Computed values

Crystal  Space group  Case  expt.  Functional  Remark  Result
InGa3Se3S  P3m1  pressure: 6 GPa  -  GLLB-SC  -  average electron effective mass 0.60 m_0
Sn2SeTe  P4/mmm  pressure: 1.5 GPa  -  DFT-r2SCAN  -  VRH shear modulus G 31.33 GPa; Young's modulus (Voigt–Reuss–Hill average) 78.75 GPa; elastic stiffness c11 94.32 GPa; elastic stiffness c12 59.07 GPa; elastic stiffness c13 8.17 GPa; elastic stiffness c33 146.2 GPa
C14 HfOs2  -  [11-20] axis strained uniaxially by +1.5%  -  DFT-PBE  -  density of states N(E) averaged over approximately E_F ± 0.4 eV 0.909 states/eV per atom; strain energy E_s 3.485 meV/atom; uniaxial stress (+ tensile, − compressive) 4.222 GPa
β-Si3N4  -  +2.25% biaxial (0001) strain at constant perpendicular cell length  Si3N4 (amorphous): electron mass = 0.5 m_e (film, approximate value)  GFN1-xTB (tight binding)  -  average electron effective mass 1.25 m_0
La2CoSiO6  P4/mmm  -  -  DFT-PBEsol  -  enthalpy of formation -2.79 eV per atom
HfZrTaNb2N5  Imm2  -  -  DFT-r2SCAN  -  maximum distance from N to its first-shell neighbors 2.319 Å
PdAg3  I4/mmm  [001] axis strained uniaxially by -1.5%  -  DFT (LDA)  -  volume 15.5 A^3/atom
Hf2AuAl3  R-3m  +2.4% isotropic strain within the (11-20) plane  -  PW91  -  density of states N(E) averaged over approximately E_F ± 0.2 eV 0.689 states/eV per atom
AgCuSn2  P-3m1  -  -  PET-OMat-S (machine-learned potential)  -  enthalpy of formation 0.00 eV per atom
LiBiPb2O6  R3  -  -  DFT-PBEsol  -  density ρ 8.635 g/cm3; nearest-neighbor distance averaged over all atoms 2.174 Å; lattice parameter a 5.761 Å; unit cell dimension c 14.58 Å; average Pb-site bond length (first coordination sphere) 2.183 Å
LiFeH4  Cmmm  -  -  DFT-PBE  without LO-TO splitting  maximum zone-center phonon frequency (no LO-TO splitting) 1966 cm⁻¹
CaTiO3  P4mm  -  CaTiO3 (Pnma): formation enthalpy = -1660.6 kJ/mol (298 K)  DFT (LDA)  doubtful: it relaxed to a cell whose proportions differ from the given one's by over 8%  enthalpy of formation -3.47 eV per atom
TiMoSi4  Amm2  -2.4% isotropic strain within the (100) plane  -  DFT-PBEsol  -  lattice parameter a 3.713 Å; unit-cell parameter b 3.376 Å; unit cell dimension c 13.16 Å; density ρ 5.156 g/cm3; nearest-neighbor distance averaged over all atoms 2.512 Å; minimum first-shell distance around Mo 2.581 Å
GeTiO3  Amm2  -  -  MACE-MPA-0 (machine-learned potential)  -  volume 12.5 A^3/atom
Si3GeSn2  P3m1  -  -  DFT-PBEsol  -  density of states N(E) averaged over approximately E_F ± 0.2 eV 0.247 states/eV per atom
RuCo4Si10  C2/m  -  -  PET-OMat-S (machine-learned potential)  -  lowest zone-centre optic mode frequency (negative when imaginary) 84.67 cm⁻¹
YGaN2  P-4m2  -  -  MACE-MPA-0+D3(BJ) (machine-learned potential)  -  enthalpy of formation -0.92 eV per atom
Mn2AlAs3  P-6m2  pressure: 6 GPa  -  DFT-PBEsol  doubtful: the run may have ended in a false, metastable or unconverged electronic or spin state  volume 15.5 A^3/atom
CO2  P3_121  -  CO2 (Pa-3): volume = 14.82 Å³/atom (150 K, diffraction)  DFT-PBEsol  -  volume 7.1 A^3/atom
WTe2  -  sheet  -  DFT-r2SCAN  -  E_vac − E_VBM 4.86 eV
cubic Laves phase ThRu2  -  -  -  MACE-MPA-0 (machine-learned potential)  -  compression modulus 177 GPa
MgGeSi2N4  I-4  -  -  DFT-PBEsol  -  lattice parameter a 4.831 Å; unit cell dimension c 7.806 Å; density ρ 3.813 g/cm3; nearest-neighbor distance averaged over all atoms 1.870 Å
Ag2GaAlS4  I-4  +2.4% isotropic strain within the (001) plane  -  PET-OMAD-S (machine-learned potential)  without LO-TO splitting  maximum zone-center phonon frequency (no LO-TO splitting) 420 cm⁻¹
Na2HPO4  P21  +1% uniaxial strain along [010]  -  DFT-r2SCAN  -  maximum distance from Na to its first-shell neighbors 2.774 Å